LuRhH6 in R-3m
functional: r2SCAN
heat of formation: -0.40 eV per atom

W2RuPt in Pmmm
functional: HSE06
D(E) averaged from about 0.2 eV below to about 0.2 eV above EF: 0.357 states/eV per atom
mean Fermi speed: 8.158 10⁵ m/s

GeSb2Te4 in I-4m2
functional: MACE-MPA-0 (machine-learned potential)
heat of formation: -0.05 eV per atom
expt.: GeSb2Te4 (layered tetradymite-like, R-3m): formation enthalpy -79.14 kJ/mol (298 K, silver-saturated, extrapolated from 455-505 K, EMF of galvanic cells)

LaSb in P63/mmc
functional: SCAN+rVV10
heat of formation: -1.12 eV per atom
expt.: LaSb (Fm-3m): formation enthalpy -261.1 kJ/mol (300 K, direct-reaction isoperibol calorimetry)

Li4FeP2 in Immm
functional: PBEsol
wavenumber of the lowest-lying optical phonon at the Brillouin zone centre (negative if imaginary): 108.6 1/cm

Mn4FePtNi4 in P4mm, +0.8% biaxial strain in the (001) plane
functional: HSE06
mean atomic volume: 13.3 Å³ per atom

Sr2Sc2O5 in P4/mmm, -2.25% biaxial strain in the (100) plane
functional: r2SCAN
energy difference ΔE with respect to the unstrained lattice: 5.591 meV per atom
average of the two in-plane principal stresses (tension taken as positive): -3.145 GPa

Nb5Mn in P4/mmm, -1% uniaxial strain along [100]
functional: r2SCAN
D(E) averaged from about 0.2 eV below to about 0.2 eV above EF: 0.911 states/eV per atom
energy difference ΔE with respect to the unstrained lattice: 0.892 meV per atom
tension-positive uniaxial stress: -1.835 GPa